{"compound": "As1 K3 P2", "space_group": "C2/c, monoclinic", "system": "uniaxially strained by +0.8% along [100]", "method": "GGA-PBEsol", "remark": "doubtful", "cell parameter along the c axis [Å]": 8.761, "longest K–neighbour distance in the first coordination sphere [Å]": 3.645}
{"compound": "H2 O6 P2 Zr1", "space_group": "P-3m1, trigonal", "system": "(0001)-plane biaxial strain: +1.6%", "observed": "unstrained H2 O6 P2 Zr1 (P-3m1): a = 5.418, c = 5.579 Å (diffraction)", "method": "HSE06+D3", "remark": "doubtful: two programs disagree under rev-vdW-DF2", "cell parameter along the c axis [Å]": 5.381}
{"compound": "Cs1 F6 K1 Se1", "space_group": "P312, trigonal", "method": "HSE06", "remark": "doubtful: two programs disagree under PBEsol", "cell parameter along the c axis [Å]": 5.892}
{"compound": "Au2 Be1 F4", "space_group": "I-42m, tetragonal", "method": "r²SCAN", "remark": "doubtful", "cell parameter along the c axis [Å]": 5.488}
{"compound": "La2 Lu1 O9 Y3", "space_group": "P3m1, trigonal", "system": "(10-10)-plane biaxial strain: -1.6%", "method": "HSE06", "cell parameter along the c axis [Å]": 17.51, "density [g/cm³]": 6.739, "average nearest-neighbor distance ⟨d_NN⟩ [Å]": 2.295, "smallest first-neighbour distance of oxygen [Å]": 2.209, "longest O–neighbour distance in the first coordination sphere [Å]": 3.182, "out-of-plane strain normal to (10-10) [%]": 2.430}
{"compound": "C1 Ge3 Si2", "space_group": "P3m1, trigonal", "system": "(10-10)-plane biaxial strain: -1%", "method": "r²SCAN", "cell parameter along the c axis [Å]": 18.30, "density [g/cm³]": 4.413, "average nearest-neighbor distance ⟨d_NN⟩ [Å]": 2.177, "smallest first-neighbour distance of germanium [Å]": 2.010, "longest Ge–neighbour distance in the first coordination sphere [Å]": 2.434, "out-of-plane strain normal to (10-10) [%]": 0.578}
{"compound": "La2CoGa8", "space_group": "P4/mmm", "system": "+2% uniaxial strain along [100]", "method": "r²SCAN", "cell parameter along the c axis [Å]": 11.44, "density [g/cm³]": 6.777, "average nearest-neighbor distance ⟨d_NN⟩ [Å]": 2.814, "smallest first-neighbour distance of lanthanum [Å]": 3.082, "longest La–neighbour distance in the first coordination sphere [Å]": 3.448, "average strain perpendicular to the loading direction [%]": -0.375}
{"compound": "C1 O2", "space_group": "P42/mnm, tetragonal", "system": "0.5 GPa", "observed": "C1 O2 (dry ice, Pa-3) at ambient pressure: density = 1560 kg/m³", "method": "HSE06+D3", "cell parameter along the c axis [Å]": 4.747, "density [g/cm³]": 1.705, "average nearest-neighbor distance ⟨d_NN⟩ [Å]": 1.162, "smallest first-neighbour distance of carbon [Å]": 1.162, "longest C–neighbour distance in the first coordination sphere [Å]": 1.162, "volume strain ε_V [%]": -5.409}
{"compound": "Ag1 Cu1 Hg1 Sn1 Te4", "space_group": "I-4, tetragonal", "system": "uniaxially strained by +1.5% along [100]", "method": "r²SCAN", "cell parameter along the c axis [Å]": 12.42, "density [g/cm³]": 6.467, "average nearest-neighbor distance ⟨d_NN⟩ [Å]": 2.665, "smallest first-neighbour distance of mercury [Å]": 2.871, "longest Hg–neighbour distance in the first coordination sphere [Å]": 2.872, "average strain perpendicular to the loading direction [%]": -0.594}
{"compound": "Co4 Cu3 Ni1", "space_group": "R-3m, rhombohedral", "system": "(10-10)-plane biaxial strain: -0.5%", "method": "GGA-PBEsol", "cell parameter along the c axis [Å]": 12.07, "density [g/cm³]": 9.437, "average nearest-neighbor distance ⟨d_NN⟩ [Å]": 2.463, "smallest first-neighbour distance of cobalt [Å]": 2.463, "longest Co–neighbour distance in the first coordination sphere [Å]": 2.480, "out-of-plane strain normal to (10-10) [%]": 0.437}
{"compound": "dimorphite (As4S3)", "observed": "a = 11.21, b = 9.9, c = 6.58 Å (diffraction, on the paper's own axes), density = 3.6 g/cm³ (dimorphite, calculated from X-ray cell)", "method": "HSE06+D3", "remark": "doubtful: the cell may not be fully relaxed", "cell parameter along the c axis [Å]": 10.57, "density [g/cm³]": 3.263}
{"compound": "UCu2Si2", "space_group": "P4/nmm", "system": "+3% biaxial strain in the (100) plane", "method": "GGA-PBEsol", "cell parameter along the c axis [Å]": 9.809, "density [g/cm³]": 8.952, "average nearest-neighbor distance ⟨d_NN⟩ [Å]": 2.474, "smallest first-neighbour distance of uranium [Å]": 3.035, "longest U–neighbour distance in the first coordination sphere [Å]": 3.255, "out-of-plane strain normal to (100) [%]": -3.076}